At the LDA level, Ti (Fm-3m) shows an elastic constant C44 of 53.99 GPa, a Poisson's ratio (Hill average) of 0.388 and a longitudinal speed of sound in a polycrystal of 5.777 km/s. Experimentally, Ti (P63/mmc) has a Poisson's ratio of 0.31 (polycrystal, 298 K) and a longitudinal speed of sound of 5.99 km/s (298 K). According to TPSS, Al5 Au1 Co2 Mn1 Pt1 (Pm) has a density of states within about 0.2 eV of the Fermi level of 0.413 states/eV per atom, a spin polarisation near the Fermi level of -31.21 % and a largest spin moment on one atom of 1.701 μB. At the PET-OMAD-S (machine-learned potential) level, GeSi2C2Sn (P3m1) shows a bulk modulus of 121 GPa. According to PBE, a two-dimensional crystal of scandium(III) telluride (uniaxial strain of -2% parallel to the shortest primitive vector) has a calculated band gap of 0.42 eV. According to PET-MAD-S 1.6 (machine-learned potential), Cd1 Hg2 Se1 Te2 (P3m1) has a formation energy of -0.34 eV/atom. At the LDA level, CeCu2Ge2 (I4/mmm) (+2.25% biaxial strain in the (001) plane) shows a magnetic moment of 0.12 μB/atom. At the r2SCAN level, L12 PtNi3 (Pm-3m) (remark: doubtful) shows a mean Fermi velocity of 2.545 10⁵ m/s. At the rigid-ion Morse (force field) level, Ca2 O6 Si1 Ti1 (P4/mmm) (ordered P4/mmm structure with 33% unlike-atom pairs) shows a volume of 10.5 Å³/atom. Experimentally, Ca2 O6 Si1 Ti1 (Fm-3m) has a volume of 10.17 Å³/atom (diffraction). According to PBEsol, InSe (I4/mcm) (on the lattice of InTe) (remark: without LO-TO splitting) has a highest zone-center phonon of 213 cm-1. Experimentally, unstrained InSe (gamma (layered), R3m) has a highest zone-centre phonon of 227 cm⁻¹ (Raman). At the PET-OMat-S (machine-learned potential) level, O4 Si1 W1 (I-4m2) shows a shear modulus (Hill average) of 22.13 GPa, a Young's modulus (Hill average) of 57.27 GPa, a highest zone-centre vibration of the computed cell of 1018 cm⁻¹ and a Poisson's ratio (Hill average) of 0.294. According to r2SCAN+D3(BJ), ordered MoSe0.5Te1.5 (Pm) has a lattice constant a of 6.244 Å, a lattice constant b of 3.436 Å, a lattice constant c of 13.65 Å, a density of 7.412 g/cm³, a mean distance to the nearest neighbour of 2.669 Å and a β of the conventional cell of 90.11 °. According to PET-OMat-S (machine-learned potential), Cu1 Ir1 Pt1 (F-43m) has a longitudinal speed of sound in a polycrystal of 3.788 km/s, a transverse speed of sound in a polycrystal of 1.291 km/s and an elastic Debye temperature of 174.3 K. According to PBEsol, zinc metasilicate (Imm2) (+1% (010) biaxial strain) has a lattice constant a of 2.779 Å, a lattice constant b of 10.79 Å, a lattice constant c of 5.926 Å, a density of 5.287 g/cm³, a mean distance to the nearest neighbour of 1.841 Å and a shortest distance from O to its first shell of neighbours of 1.792 Å. In experiments on unstrained ZnSiO3 (amorphous), the density is 3.86 g/cm³ (glass). At the PW91 level, bismuth-V shows a calculated band gap of 0.00 eV. When Bi (phase not stated) is measured, the band gap is 0.8 eV (monolayer, planar honeycomb bonded to SiC(0001), topologically nontrivial gap). At the LDA level, ordered AlSe0.75S0.25 (P3m1) shows a calculated band gap of 1.09 eV. According to GFN1-xTB (tight binding), 4H-silicon carbide (P63mc) (-1.5% (10-10) biaxial strain) has a calculated smallest direct gap of 3.101 eV. Measurements on unstrained SiC (3C, F-43m) find a smallest direct gap of 5.8 eV (X5v-X1c critical point transition, assigned with band calculation, reflectivity). According to r2SCAN, Ga4 Sr1 Ti1 (P6/mmm) (remark: doubtful: it includes the strain energy of another functional's geometry) has a formation energy of -0.38 eV/atom. According to MACE-MPA-0 (machine-learned potential), Mg2 O8 Pt3 (R-3m) (+1% (10-10) biaxial strain) has an energy relative to the unstrained cell of 1.562 meV/atom and a mean in-plane stress, positive in tension of 2.061 GPa. At the PET-OMAD-S (machine-learned potential) level, N3 Nb1 V2 (P-6) shows a volume of 9.9 Å³/atom. At the RPBE level, monoclinic BaBiO3 (C2/m) (+2.25% shear strain between [010] and [001]) shows an energy relative to the unstrained cell of 1.140 meV/atom and a shear stress of 0.919 GPa. According to PBEsol, GeSi2N4 (Pm) has a volume of 11.1 Å³/atom. At the PET-OMat-S (machine-learned potential) level, YAlAs2 (P4/mmm) (remark: without LO-TO splitting) shows a highest zone-center phonon of 226 cm-1. At the rVV10 level, ordered Sn0.5Ge0.5O (P4/nmm) (+0.75% (001) biaxial strain) shows a calculated smallest direct gap of 1.931 eV. At the PBE level, In2 N1 Sb1 (P3m1) shows a density of 6.089 g/cm³, a mean distance to the nearest neighbour of 2.374 Å, a lattice constant a of 3.997 Å, a lattice constant c of 7.201 Å and a mean distance from the N site to its 4 nearest neighbours of 2.313 Å. At the MACE-MPA-0+D3(BJ) (machine-learned potential) level, Hf1 S8 Sn3 (C2/m) (+1% (100) biaxial strain) shows a volume of 22.3 Å³/atom. At the HSE06 level, CrI2 (P21) shows a magnetic moment of 0.00 μB/atom. At the r2SCAN level, ZrTiN2 (R-3m) (+2% biaxial strain in the (0001) plane) shows a density of states within about 0.2 eV of the Fermi level of 0.393 states/eV per atom. At the r2SCAN level, CaPbSn2O6 (P4/mmm) shows a formation energy of -1.94 eV/atom. According to MACE-MPA-0 (machine-learned potential), Al2 N1 P1 (R3m) (+3% equibiaxial strain in (0001), other strain components zero) has a lowest optical phonon at the zone centre (negative if imaginary) of 159.9 cm⁻¹. At the PET-OMAD-S (machine-learned potential) level, C1 N1 Ti1 V1 (R3m) (uniaxial [0001] strain of -1.5%, laterally clamped) shows an energy relative to the unstrained cell of 3.035 meV/atom and a uniaxial stress, positive in tension of -7.209 GPa. According to HSE06@PBE, As1 Bi1 K4 Zn1 (R3m) (+1% (10-10) biaxial strain) has a calculated band gap of 0.92 eV. At the r2SCAN level, t-lanthanum vanadate (+3% (100) biaxial strain) shows an electron effective mass of 1.27 m_e.